[HISS] Mg2SiTe4 in I-42m, tetragonal, Bi at the Si position (BiSi), site fraction 1/8: theoretical largest spacing between adjacent energy levels near the Fermi level = 1.333 eV, theoretical occupied-unoccupied gap = 0.720 eV, M_tot per cell = 1 Bohr magnetons, maximum spin magnetic moment on a single atom = 0.151 Bohr magnetons
[HSE06] MgBeSe2 in Cm: theoretical largest spacing between adjacent energy levels near the Fermi level = 3.695 eV, theoretical occupied-unoccupied gap = 3.695 eV
[r2SCAN] LaAuAsH in P3m1, trigonal: theoretical largest spacing between adjacent energy levels near the Fermi level = 0.693 eV, theoretical occupied-unoccupied gap = 0.693 eV
[HSE06] Sr2YAsO6 in R-3, neutral Li interstitial, 30-atom cell: theoretical largest spacing between adjacent energy levels near the Fermi level = 3.394 eV, theoretical occupied-unoccupied gap = 1.008 eV, M_tot per cell = 1 Bohr magnetons, maximum spin magnetic moment on a single atom = 0.236 Bohr magnetons
[B3LYP] CuZn2AlTe4 in I-42m, tetragonal, Sn at the Al position (SnAl), site fraction 1/5 (remark: doubtful): theoretical largest spacing between adjacent energy levels near the Fermi level = 0.802 eV
[PBEsol] MgSc2SnN4 in Pmm2, orthorhombic, Hf at the Sc position (HfSc) (site 1 of 2), site fraction 1/8: theoretical largest spacing between adjacent energy levels near the Fermi level = 0.581 eV, theoretical occupied-unoccupied gap = 0.000 eV
[HISS] SnSi4 in Cm, neutral Si interstitial, 30-atom cell: theoretical largest spacing between adjacent energy levels near the Fermi level = 0.311 eV, theoretical occupied-unoccupied gap = 0.311 eV
[AM05] CaAl2O4 in P21/m, P substituting for Al (site 1 of 2), 1 in 8: theoretical largest spacing between adjacent energy levels near the Fermi level = 3.020 eV, theoretical occupied-unoccupied gap = 3.020 eV
[M11] In2Al2AsSb3 in P-4m2, tetragonal: theoretical largest spacing between adjacent energy levels near the Fermi level = 4.592 eV, theoretical occupied-unoccupied gap = 4.592 eV
[HLE16] Li4Sr3Si2N6 in C2/m, monoclinic, neutral Li self-interstitial (Li_i), 45-atom supercell: theoretical largest spacing between adjacent energy levels near the Fermi level = 2.844 eV, theoretical occupied-unoccupied gap = 0.000 eV
[HSE06] Tl3NbO4 in Imm2, orthorhombic: theoretical largest spacing between adjacent energy levels near the Fermi level = 3.582 eV, theoretical occupied-unoccupied gap = 3.582 eV
[HSE06] ZnCr2GeO6 in R3, rhombohedral: theoretical largest spacing between adjacent energy levels near the Fermi level = 4.313 eV, theoretical occupied-unoccupied gap = 4.313 eV, maximum spin magnetic moment on a single atom = 2.645 Bohr magnetons
[PBEsol] CN in Pnnm, orthorhombic, B at the N position (BN), site fraction 1/16 (remark: doubtful): theoretical largest spacing between adjacent energy levels near the Fermi level = 2.252 eV
[r2SCAN] delafossite ScCuO2 in R-3m, rhombohedral, Nb at the Sc position (NbSc), site fraction 1/7: theoretical largest spacing between adjacent energy levels near the Fermi level = 1.458 eV, theoretical occupied-unoccupied gap = 0.000 eV; vs experiment: undoped ScCuO2 (3-layer polytype, R-3m): optical gap = 3.88 eV (powder, UV-vis absorption spectra)
[PBE0] M'-GdTaO4, Hf at the Ta position (HfTa), x_Hf = 25%: theoretical largest spacing between adjacent energy levels near the Fermi level = 4.766 eV, M_tot per cell = 27 Bohr magnetons, maximum spin magnetic moment on a single atom = 6.946 Bohr magnetons
[HSE06] AgBiSnS4 in Imma, Ga substituting for Sn, 1 in 4: theoretical largest spacing between adjacent energy levels near the Fermi level = 0.721 eV, theoretical occupied-unoccupied gap = 0.000 eV